First-principles data

GaZnTiZr (I4̄m2), (001) biaxial strain, ε = -1.2%
functional: DFT (PBEsol)
atomic volume: 16.3 Å^3/atom

TiZrRb₄P₄ (I222)
functional: r²SCAN+SOC
atomic volume: 33.4 Å^3/atom

Al₄Ag₂PtIr (P4mm), ε_[100] = -1.5%, uniaxial
functional: DFT (PBEsol)
atomic volume: 14.9 Å^3/atom

SnRh₁₀Ge₅ (Pm)
functional: hybrid DFT (HSE06)
atomic volume: 14.2 Å^3/atom

Rh₂ScYbTe₂ (P4̄m2)
functional: DFT (r2SCAN)
atomic volume: 21.5 Å^3/atom

RhIrMnV (Pmmm), (001) biaxial strain, ε = +4.5%
functional: PET-OMat-S (machine-learned potential)
atomic volume: 14.0 Å^3/atom

C₃H₃BrN₂O₃ (P2₁/m), P = 2 GPa
functional: HSE06+D3
atomic volume: 10.7 Å^3/atom

Ti2Co (I4/mcm)
functional: PET-OMat-S (machine-learned potential)
atomic volume: 14.8 Å^3/atom
experimental value: Ti2Co (Fd-3m): volume = 12.70 Å³/atom (diffraction)

magnetite (triiron tetraoxide) (Fd3̄m), ε_[110] = +2%, uniaxial
functional: DFT (r2SCAN)
atomic volume: 10.5 Å^3/atom
experimental value: unstrained Fe3O4 (Fd-3m): volume = 10.57 Å³/atom (diffraction)

Pt₈La₂P (Amm2), ε_[100] = +1.6%, uniaxial
functional: DFT (PBEsol)
atomic volume: 18.3 Å^3/atom

MgScAl6 (P4/mmm), +1% biaxial strain in the (001) plane
functional: DFT (PBEsol)
atomic volume: 17.5 Å^3/atom

Cd6S2SeTe3 (P3m1), -1.6% biaxial strain in the (10-10) plane
functional: DFT (PBEsol)
atomic volume: 29.2 Å^3/atom

zirconium trisulphide (Cmcm), P = 1.5 GPa
functional: optB86b-vdW
atomic volume: 20.3 Å^3/atom

C₅H₈Te₃ (C2/c), P = 6 GPa
functional: r²SCAN+rVV10
atomic volume: 11.3 Å^3/atom

C₂₂H₁₂S₄ (P1̄)
functional: r²SCAN+D3(BJ)
atomic volume: 10.7 Å^3/atom
experimental value: volume = 10.92 Å³/atom (93 K, diffraction)

PbO2 (I41/amd), +1% biaxial strain in the (100) plane
functional: DFT (r2SCAN)
atomic volume: 16.2 Å^3/atom
experimental value: unstrained PbO2 (P42/mnm): volume = 13.88 Å³/atom (diffraction)

Bi₆Sn₃Ce₂La (C2/m)
functional: DFT (PBEsol)
atomic volume: 28.0 Å^3/atom

Cd₃AsCl₂Br (Pm)
functional: DFT (PBEsol)
atomic volume: 32.8 Å^3/atom

In₂TeSe (P6̄m2), P6̄m2-ordered, unlike-pair fraction 0%
functional: r²SCAN+D3(BJ)
atomic volume: 32.6 Å^3/atom

monoclinic germanium monoarsenide
functional: r²SCAN+rVV10
atomic volume: 23.5 Å^3/atom

Zr₃TiC₂Ga₂ (P3m1)
functional: PET-MAD-S 1.6 (machine-learned potential)
atomic volume: 16.2 Å^3/atom

Rh₃Zr₂Hf (Immm), (001) biaxial strain, ε = -0.5%
functional: OFR2
atomic volume: 17.5 Å^3/atom

NiAg2Mn2O6 (R3), at 4 GPa
functional: hybrid DFT (HSE06)
atomic volume: 11.2 Å^3/atom

MgPd6In (P4/mmm)
functional: DFT (r2SCAN)
atomic volume: 15.6 Å^3/atom

C4H5NO3 (P212121), at 3 GPa
functional: r²SCAN+rVV10
atomic volume: 7.8 Å^3/atom
experimental value: C4H5NO3 (P212121) at ambient pressure: volume = 9.41 Å³/atom (133 K, diffraction)

SrRuFeO6 (P-31c), -4.5% biaxial strain in the (0001) plane
functional: hybrid DFT (HSE06)
atomic volume: 12.4 Å^3/atom

BiZnAg (C2/m), (010) biaxial strain, ε = +1.2%
functional: PET-OMat-S (machine-learned potential)
atomic volume: 23.4 Å^3/atom

BC8 elemental silicon, ε_[001] = +3.6%, uniaxial
functional: DFT-LDA
atomic volume: 18.1 Å^3/atom
experimental value: unstrained Si (Ia-3): volume = 18.26 Å³/atom (diffraction)

AlMnV₂ (P4₂/mmc)
functional: DFT-LDA
atomic volume: 12.1 Å^3/atom

C₁₄H₈ClNO₂ (P2₁2₁2₁), P = 1.5 GPa
functional: SCAN+rVV10
remark: doubtful: the cell isn't fully relaxed
atomic volume: 9.3 Å^3/atom
experimental value: C14H8ClNO2 (P212121) at ambient pressure: volume = 10.99 Å³/atom (294 K, diffraction)

Al₃Cu₂Y (P6/mmm)
functional: DFT (PBEsol)
atomic volume: 16.2 Å^3/atom

InTi₃ (I4/mmm)
functional: DFT (r2SCAN)
atomic volume: 18.0 Å^3/atom